With r2SCAN+U+rVV10 fit to orders, we obtain for cubic perovskite potassium vanadium trifluoride a spin-wave bandwidth (total-energy mapping method) of 26 meV, a θCW (fit to energies of magnetic configurations) of -153 K and a spin-wave speed c from a spin model fitted to the energies of magnetic orderings of 9.4 km/s. As measured, KVF3 (Pm-3m) has a Curie-Weiss temperature of -220 K (cubic perovskite, magnetic susceptibility).
With r²SCAN, we obtain for BaLaTiMoO6 in Pc a calculated bandgap of 0.96 eV.
Calculations on BaGdCuTe3 in Cmcm with r²SCAN yield a net magnetization of 0.00 Bohr magnetons per atom.
Calculations on CoPt3 in P63/mmc with GGA-PBE yield a calculated bandgap of 0.00 eV.
Calculations on Al2CO (aluminium monoxycarbide) in Pmc21 with r²SCAN yield a calculated lowest direct bandgap of 3.02 eV.
With r2SCAN+rVV10, we obtain for Cs2GaTeI3 in Amm2 a density ρ of 4.61 g/cm3, a decomposition energy ΔEd (compound minus competing phases) of 96 meV/atom and an E_coh of 2.79 eV per atom.
Calculations on S2OCl6 in P1 with r2SCAN+D4 yield a density ρ of 1.88 g/cm3.
Calculations on Ni3UO6 in R-3 with r2SCAN+rVV10 yield a net magnetization of 0.00 Bohr magnetons per atom.
With r²SCAN, we obtain for Li13Pd3 in C2/m a calculated bandgap of 0.00 eV.
Calculations on Ba2VMoO6 in Fm-3m with r²SCAN yield a highest magnetic moment on any atom of 1.58 Bohr magnetons, a net magnetization of 0.00 T, an abs((N_↑ − N_↓)/(N_↑ + N_↓)) at EF of 0.0 % and an E(lowest non-FM order) − E(FM) of -156.5 meV per magnetic atom.
With r2SCAN+U, we obtain for Mn2WF7 in C2/m a highest magnetic moment on any atom of 4.13 Bohr magnetons, a net magnetization of 0.00 T and an E(lowest non-FM order) − E(FM) of -9 meV per magnetic atom.
Calculations on TiNb3O6 in R-3 with r²SCAN yield a cell volume per atom of 13.1 Å^3/atom.
Calculations on CuFe2F6 in P-1 with r2SCAN+U yield an enthalpy of formation of -2.25 eV per atom.
With r2SCAN+U, we obtain for LiMnO2 (lithium manganese dioxide) in Pmma a cell volume per atom of 8.9 Å^3/atom. When LiMnO2 (Pmmn) is measured, the volume is 9.17 Å³/atom (diffraction).
Calculations on NiF3 in P321 with r2SCAN+U yield a density ρ of 4.20 g/cm3 and a decomposition energy ΔEd (compound minus competing phases) of 79 meV/atom.
With r2SCAN+U, we obtain for KMoF4 in P21/c a cell volume per atom of 15.7 Å^3/atom.